When Re3S4Br (P-1) is calculated with HSE06, the theoretical direct band gap is 1.89 eV. When LiGaSe2 (I-42d) is calculated with DD-RSH-CAM with spin-orbit coupling, the theoretical energy band gap is 3.91 eV. Experiment gives LiGaSe2 (I-42d) a band gap of 3.3 eV (powder, diffuse reflectance). We ran r2SCAN on Fe2AcP2 (I4/mmm) and found that its average volume per atom is 17.9 Å3/atom. We ran HSE06 on LiAlSiO4 (Pna21) and found that its average volume per atom is 11.7 Å3/atom. Measurements on it find a volume of 11.54 Å³/atom (diffraction). When KLiNd2Mo4O16 (C2/c) is calculated with r2SCAN+rVV10, the average volume per atom is 13.5 Å3/atom. When it is measured, the volume is 13.83 Å³/atom (diffraction). We ran PBEsol on W4CsO12 (F-43m) and found that its ρ is 6.46 g/cm³ and its total DOS at the Fermi energy is 0.68 per eV per atom. When Zr4Mn5Ni3 (Amm2) is calculated with r2SCAN, the formation energy from the elements is -0.24 eV atom⁻¹. When Mn3FeP4 (R3) is calculated with PBE, the total magnetic moment per atom is 0.12 Bohr magnetons per atom. We ran r2SCAN on PdBr4 (P2/c) (gap: HSE06, wavelength: 589, thickness: 500) and found that its theoretical Kane energy EP of the lowest direct interband transition is 0.00 eV. When AlTlAs2O6 (R3) is calculated with r2SCAN+rVV10, the average volume per atom is 14.4 Å3/atom. When Na2HfO3 (C2/c) is calculated with r2SCAN, the average volume per atom is 12.2 Å3/atom. When CuBaSb (P63/mmc) is calculated with r2SCAN, the average volume per atom is 29.2 Å3/atom. When PtNi2Mg4O8 (I4/mmm) is calculated with r2SCAN, the formation energy from the elements is -2.04 eV atom⁻¹. When CaSiBH (P3m1) is calculated with PBE, the average volume per atom is 13.0 Å3/atom. When PdAu2Ga6 (I4/mmm) is calculated with r2SCAN, the bulk modulus B0 is 84 GPa. When Fe3YBaO7 (P312) is calculated with r2SCAN, the theoretical energy band gap is 2.00 eV.